| Formula | Symmetry | Case | Functional | Result | experiment |
|---|---|---|---|---|---|
| tetragonal Ag<sub>2</sub>Cu<sub>2</sub>PF | P4mm, tetragonal | at 15 GPa | LDA | lattice constant a 3.626 Å; lattice constant c 5.589 Å; density 8.877 g/cm³; mean distance to the nearest neighbour 2.260 Å; shortest distance from F to its first shell of neighbours 2.229 Å; longest distance from F to its first shell of neighbours 2.323 Å | - |
| orthorhombic Ba<sub>2</sub>TiRuO<sub>6</sub> | Amm2, orthorhombic | - | PBE | lattice constant a 8.106 Å; lattice constant b 5.685 Å; lattice constant c 5.691 Å; density 6.580 g/cm³; mean distance to the nearest neighbour 2.137 Å; shortest distance from Ba to its first shell of neighbours 2.820 Å | - |
| Zn₃SSeTe | P3m1 | - | PBEsol | lattice constant a 4.024 Å; lattice constant c 9.866 Å; density 5.218 g/cm³; mean distance to the nearest neighbour 2.408 Å | - |
| InGaP2 | P3m1 | -1% uniaxial strain along [1-100] | PBE | lattice constant a 4.026 Å; lattice constant c 19.96 Å; density 4.356 g/cm³; mean distance to the nearest neighbour 2.445 Å; shortest distance from Ga to its first shell of neighbours 2.376 Å; longest distance from Ga to its first shell of neighbours 2.452 Å | - |
| orthorhombic Ta<sub>3</sub>Zn | Pmm2, orthorhombic | - | PBEsol | lattice constant a 2.809 Å; lattice constant b 4.765 Å; lattice constant c 5.084 Å; density 14.84 g/cm³; mean distance to the nearest neighbour 2.809 Å | - |
| trigonal Hf<sub>3</sub>Nb<sub>3</sub>C<sub>4</sub> | P3m1, trigonal | at 2.5 GPa | r2SCAN | lattice constant a 3.217 Å; lattice constant c 15.69 Å; density 10.19 g/cm³; mean distance to the nearest neighbour 2.197 Å; shortest distance from C to its first shell of neighbours 2.141 Å; longest distance from C to its first shell of neighbours 2.328 Å | - |
| rhombohedral CdHgAsI | R3m, rhombohedral | -1% biaxial strain in the (0001) plane | LDA | lattice constant a 4.394 Å; lattice constant c 22.39 Å; density 6.850 g/cm³; mean distance to the nearest neighbour 2.625 Å; shortest distance from Cd to its first shell of neighbours 2.517 Å; longest distance from Cd to its first shell of neighbours 2.517 Å | - |
| cubic K<sub>2</sub>SeBr<sub>6</sub> | Fm-3m, cubic | at 2 GPa | r2SCAN | lattice constant a 10.16 Å; density 4.025 g/cm³; mean distance to the nearest neighbour 2.784 Å; shortest distance from Se to its first shell of neighbours 2.552 Å; longest distance from Se to its first shell of neighbours 2.552 Å; change in volume -8.870 % | K2SeBr6 (K2PtCl6 type (J1_1), Fm-3m) at ambient pressure: a = 10.38 Å |
| hexagonal Al<sub>2</sub>InAs | P6<sub>3</sub>/mmc, hexagonal | at 2 GPa | PBEsol | lattice constant a 4.782 Å; lattice constant c 8.305 Å; density 4.921 g/cm³; mean distance to the nearest neighbour 2.729 Å; mean distance from the Al site to its 11 nearest neighbours 3.027 Å | - |
| rhombohedral ordered Ba<sub>0.5</sub>Sr<sub>0.5</sub>O | R-3m, rhombohedral | R-3m order | LDA | lattice constant a 3.726 Å; lattice constant c 18.37 Å; density 5.793 g/cm³; mean distance to the nearest neighbour 2.611 Å | - |
| Nb | Im-3m | at 5 GPa | PBEsol | lattice constant a 3.243 Å; density 9.048 g/cm³; mean distance to the nearest neighbour 2.808 Å; shortest distance from Nb to its first shell of neighbours 2.808 Å; longest distance from Nb to its first shell of neighbours 2.808 Å; change in volume -2.518 % | Nb (Im-3m) at ambient pressure: density = 8.55 g/cm³ (298 K); Nb (body-centred cubic, Im-3m) at ambient pressure: a = 3.298 Å |
| rhombohedral MgGeN<sub>2</sub> | R-3m, rhombohedral | -1.6% uniaxial strain along [0001] | PBE | lattice constant a 2.997 Å; lattice constant c 14.79 Å; density 5.411 g/cm³; mean distance to the nearest neighbour 2.091 Å; shortest distance from N to its first shell of neighbours 2.056 Å; longest distance from N to its first shell of neighbours 2.197 Å | unstrained MgGeN2 (Pna21): density = 4.41 g/cm³ (X-ray density, X-ray powder diffraction) |
| monoclinic B<sub>3</sub>NPAs | Cm, monoclinic | - | PBEsol | lattice constant a 15.93 Å; lattice constant b 3.082 Å; lattice constant c 5.344 Å; density 4.090 g/cm³; mean distance to the nearest neighbour 1.752 Å; β of the conventional cell 109.4 ° | - |
| monoclinic MgCd<sub>5</sub>S<sub>3</sub>Te<sub>3</sub> | Pm, monoclinic | +3.6% biaxial strain in the (001) plane | PBE | lattice constant a 7.877 Å; lattice constant b 4.565 Å; lattice constant c 10.45 Å; density 4.710 g/cm³; mean distance to the nearest neighbour 2.646 Å; shortest distance from Mg to its first shell of neighbours 2.485 Å | - |
| orthorhombic SrCa<sub>2</sub>MgPb<sub>2</sub> | Pmn2<sub>1</sub>, orthorhombic | - | PBE | lattice constant a 5.092 Å; lattice constant b 8.176 Å; lattice constant c 9.961 Å; density 4.857 g/cm³; mean distance to the nearest neighbour 3.105 Å | - |
| tetragonal La<sub>2</sub>Ni<sub>2</sub>In | P4/mbm, tetragonal | - | PBEsol | lattice constant a 7.509 Å; lattice constant c 3.821 Å; density 7.862 g/cm³; mean distance to the nearest neighbour 2.781 Å; shortest distance from Ni to its first shell of neighbours 2.572 Å; longest distance from Ni to its first shell of neighbours 2.987 Å | a = 7.645, c = 3.891 Å (tetragonal Mo2FeB2 type, single crystal, powder XRD) |
| orthorhombic GeSi<sub>2</sub>O<sub>6</sub> | C222, orthorhombic | +3% biaxial strain in the (001) plane | PBEsol | lattice constant a 5.297 Å; lattice constant b 9.320 Å; lattice constant c 5.449 Å; density 2.775 g/cm³; mean distance to the nearest neighbour 1.638 Å; shortest distance from O to its first shell of neighbours 1.624 Å | - |
| trigonal CrTiNbN<sub>3</sub> | P3m1, trigonal | -3% biaxial strain in the (0001) plane | PBE | lattice constant a 2.939 Å; lattice constant c 15.12 Å; density 6.893 g/cm³; mean distance to the nearest neighbour 2.095 Å; shortest distance from Cr to its first shell of neighbours 2.041 Å; longest distance from Cr to its first shell of neighbours 2.069 Å | - |
| SiGe7 | Cm | -2% biaxial strain in the (010) plane | r2SCAN | lattice constant a 14.52 Å; lattice constant b 4.007 Å; lattice constant c 6.741 Å; density 5.128 g/cm³; mean distance to the nearest neighbour 2.398 Å; shortest distance from Ge to its first shell of neighbours 2.374 Å | - |
| orthorhombic AgCuS | Pnma, orthorhombic | +1% uniaxial strain along [010] | PBE | lattice constant a 8.323 Å; lattice constant b 4.065 Å; lattice constant c 6.607 Å; density 6.047 g/cm³; mean distance to the nearest neighbour 2.334 Å; shortest distance from Cu to its first shell of neighbours 2.263 Å | unstrained AgCuS (stromeyerite, Cmcm): density = 6.26 g/cm³ |
| Na2FeF5 | C2/c | - | PBE+U | lattice constant a 11.66 Å; lattice constant b 5.509 Å; lattice constant c 7.558 Å; β of the conventional cell 112.8 ° | - |
| hexagonal SnReSe<sub>4</sub> | P-6m2, hexagonal | +0.8% biaxial strain in the (0001) plane | rev-vdW-DF2 | lattice constant a 3.614 Å; lattice constant c 12.29 Å; density 7.415 g/cm³; mean distance to the nearest neighbour 2.655 Å; shortest distance from Re to its first shell of neighbours 2.574 Å; longest distance from Re to its first shell of neighbours 2.574 Å | - |
| orthorhombic RbFeGaF<sub>6</sub> | Imma, orthorhombic | - | PBE+U | lattice constant a 7.283 Å; lattice constant b 7.528 Å; lattice constant c 10.52 Å | - |
| monoclinic Ti<sub>3</sub>PtSi<sub>4</sub> | P2<sub>1</sub>/m, monoclinic | +2.4% uniaxial strain along [100] | PBE | lattice constant a 6.874 Å; lattice constant b 3.663 Å; lattice constant c 9.601 Å; density 6.199 g/cm³; mean distance to the nearest neighbour 2.485 Å; shortest distance from Ti to its first shell of neighbours 2.505 Å | - |
| rhombohedral InAlO<sub>3</sub> | R3, rhombohedral | -1% biaxial strain in the (0001) plane | PBEsol | lattice constant a 5.041 Å; lattice constant c 15.08 Å; density 5.697 g/cm³; mean distance to the nearest neighbour 1.940 Å; shortest distance from Al to its first shell of neighbours 1.872 Å; longest distance from Al to its first shell of neighbours 1.993 Å | - |
| tetragonal SrTi<sub>2</sub>ZrO<sub>6</sub> | P4/mmm, tetragonal | at 4 GPa | PBE | lattice constant a 3.879 Å; lattice constant c 7.679 Å; density 5.326 g/cm³; mean distance to the nearest neighbour 2.070 Å; shortest distance from Sr to its first shell of neighbours 2.743 Å; longest distance from Sr to its first shell of neighbours 2.871 Å | - |
| rhombohedral BaSc<sub>2</sub>SnO<sub>6</sub> | R32, rhombohedral | - | PBEsol | lattice constant a 5.670 Å; lattice constant c 14.30 Å; density 5.530 g/cm³; mean distance to the nearest neighbour 2.050 Å; shortest distance from O to its first shell of neighbours 1.994 Å; longest distance from O to its first shell of neighbours 2.239 Å | - |
| AgScSe2 | I41/amd | - | PBE | lattice constant a 5.482 Å; lattice constant c 12.09 Å; density 5.684 g/cm³; mean distance to the nearest neighbour 2.717 Å; shortest distance from Sc to its first shell of neighbours 2.702 Å; longest distance from Sc to its first shell of neighbours 2.759 Å | AgScSe2 (orthorhombic, AgErSe2 type, P212121): density = 5.33 g/cm³ (X-ray density) |
| monoclinic VSnSe<sub>4</sub> | P2/m, monoclinic | - | PBE+D3(BJ) | lattice constant a 5.707 Å; lattice constant b 3.531 Å; lattice constant c 6.668 Å; density 6.005 g/cm³; mean distance to the nearest neighbour 2.540 Å; β of the conventional cell 92.26 ° | - |
| alpha-Ga2O3 | R-3c | +1% uniaxial strain along [0001] | PBEsol | lattice constant a 4.994 Å; lattice constant c 13.59 Å; density 6.360 g/cm³; mean distance to the nearest neighbour 1.934 Å; shortest distance from Ga to its first shell of neighbours 1.934 Å; longest distance from Ga to its first shell of neighbours 2.084 Å | unstrained Ga2O3 (α, R-3c): a = 4.98, c = 13.43 Å, density = 6.44 g/cm³ (X-ray density) |
| monoclinic TiPt<sub>3</sub>Se<sub>8</sub> | C2/m, monoclinic | +2.4% biaxial strain in the (100) plane | r2SCAN+D3(BJ) | lattice constant a 22.16 Å; lattice constant b 3.776 Å; lattice constant c 6.495 Å; density 8.073 g/cm³; mean distance to the nearest neighbour 2.535 Å; shortest distance from Ti to its first shell of neighbours 2.584 Å | - |
| FeAs2F12 | I-42d | - | PBE+U | lattice constant a 7.595 Å; lattice constant c 15.45 Å | - |